{"formula": "ScMnAsO", "sg": "P4/nmm", "case": "+1% biaxial strain in the (001) plane", "xc": "optB88-vdW", "magnetic moment [μB per atom]": 0.41}
{"formula": "Mg2V2IBr7", "sg": "Cm", "xc": "rVV10", "remark": "not the ground state", "magnetic moment [μB per atom]": 0.50}
{"formula": "Co-Pd-Ag-In compound CoPdAg2In", "sg": "P3m1", "case": "(0001) in-plane biaxial strain of +2.4%", "xc": "TASK", "magnetic moment [μB per atom]": 0.45}
{"formula": "Fe-Zn-Cd compound Fe9ZnCd2", "sg": "Cmmm", "xc": "DFT-HSE06", "magnetic moment [μB per atom]": 2.17}
{"formula": "Ti2Co", "sg": "I4/mmm", "xc": "WC", "magnetic moment [μB per atom]": 0.10}
{"formula": "B2 CoFe", "sg": "Pm-3m", "xc": "r2SCAN+SOC", "magnetic moment [μB per atom]": 2.40, "measured": "saturation moment per atom = 2.35 μB (CsCl type (B2), atomically ordered)"}
{"formula": "Mo-Cu-Al compound MoCu4Al3", "sg": "P4/mmm", "case": "in the MoRu4Al3 lattice", "xc": "vdW-DF-cx", "magnetic moment [μB per atom]": 0.05}
{"formula": "V-Fe compound VFe3", "sg": "Pm-3m", "case": "uniaxial [111] strain of +0.5%", "xc": "SCAN", "remark": "doubtful", "magnetic moment [μB per atom]": 1.19}
{"formula": "Hf3VCN3", "sg": "Pmmm", "xc": "DFT-PBEsol", "remark": "doubtful", "magnetic moment [μB per atom]": 0.19}
{"formula": "MgGdCu2", "sg": "Fm-3m", "xc": "HISS", "magnetic moment [μB per atom]": 1.99}
{"formula": "LaPdMnGe2 (lanthanum palladium manganese germanide)", "sg": "I-4m2", "case": "(110) in-plane biaxial strain of -1%", "xc": "DFT-r2SCAN", "magnetic moment [μB per atom]": 0.83}
{"formula": "L12 VPd3", "case": "uniaxial [111] strain of +0.75%", "xc": "DFT-r2SCAN", "remark": "not the ground state; doubtful", "magnetic moment [μB per atom]": 0.35}
{"formula": "ordered MnRu2Al1.5In1.5", "sg": "I4/mmm", "xc": "DFT-PBEsol", "remark": "doubtful: two programs disagree under PBEsol", "magnetic moment [μB per atom]": 0.53}
{"formula": "AlNiP (aluminum nickel phosphide)", "sg": "P-6m2", "case": "in the MgNiP lattice", "xc": "DFT (LDA)", "magnetic moment [μB per atom]": 0.00}
{"formula": "NbCoSi (niobium cobalt silicide)", "sg": "F-43m", "case": "in the VCoSi lattice", "xc": "AM05", "magnetic moment [μB per atom]": 0.00}
{"formula": "CrCu3", "sg": "Fm-3m", "xc": "rSCAN", "remark": "not the ground state", "magnetic moment [μB per atom]": 0.96}
{"formula": "Rb2MoOBr5", "sg": "I4mm", "xc": "DD-PBE0", "magnetic moment [μB per atom]": 0.11}
{"formula": "Tl2VF6 (thallium vanadium fluoride)", "sg": "Fm-3m", "xc": "DFT-r2SCAN", "magnetic moment [μB per atom]": 0.11}
{"formula": "SrMoF6 (strontium molybdenum fluoride)", "sg": "I4/m", "case": "uniaxial [110] strain of +1%", "xc": "DFT-r2SCAN", "magnetic moment [μB per atom]": 0.25}
{"formula": "Ti4NbCo", "sg": "P4/mmm", "xc": "DFT-PBEsol", "magnetic moment [μB per atom]": 0.03}
{"formula": "Mo2InGaO8", "sg": "Imm2", "xc": "DFT-PBEsol", "magnetic moment [μB per atom]": 0.15}
{"formula": "Mn-Fe-Al compound MnFeAl2", "sg": "P4/mmm", "xc": "DFT-r2SCAN", "magnetic moment [μB per atom]": 0.70, "measured": "MnFeAl2 (alloy, Pm-3m): saturation moment per atom = 0.4725 μB (5 K, vibrating sample magnetometry)"}
{"formula": "AgFeI4 (silver iron iodide)", "sg": "I-4", "xc": "rev-vdW-DF2", "remark": "not the ground state", "magnetic moment [μB per atom]": 0.83}
{"formula": "Mn-Co-Ni compound MnCo5Ni2", "sg": "I4/mmm", "xc": "WC", "magnetic moment [μB per atom]": 1.53}
{"formula": "Cr-Sn compound CrSn2", "sg": "P6222", "xc": "r2SCAN+rVV10", "remark": "not the ground state", "magnetic moment [μB per atom]": 1.28}
{"formula": "gupeiite (triiron silicide)", "case": "uniaxial [001] strain of -2.4%", "xc": "DFT-HSE06", "magnetic moment [μB per atom]": 2.05, "measured": "unstrained Fe3Si (D0_3, Fm-3m): saturation moment per atom = 1.15 μB (polycrystal, 300 K, MPMS magnetometry)"}
{"formula": "Cu2FeBr4 (copper iron bromide)", "sg": "I-42m", "xc": "LDA+U", "magnetic moment [μB per atom]": 0.00}
{"formula": "VSe2 (vanadium diselenide)", "sg": "R3m", "xc": "r2SCAN+D3(BJ)", "magnetic moment [μB per atom]": 0.33}
{"formula": "Sc3VO4Br4", "sg": "Fmm2", "case": "under 1.5 GPa pressure", "xc": "DD-RSH-CAM", "magnetic moment [μB per atom]": 0.17}
{"formula": "Ba2FeO2F2", "sg": "I4/mmm", "xc": "r2SCAN-L", "magnetic moment [μB per atom]": 0.53}
{"formula": "Fe5Al4Si", "sg": "P4/mmm", "case": "+1.5% biaxial strain in the (110) plane", "xc": "DFT-HSE06", "remark": "doubtful: the cell isn't fully relaxed", "magnetic moment [μB per atom]": 0.78}
{"formula": "Gd2O2S", "sg": "P-3m1", "case": "on the lattice of Er2O2S", "xc": "HISS", "magnetic moment [μB per atom]": 2.80}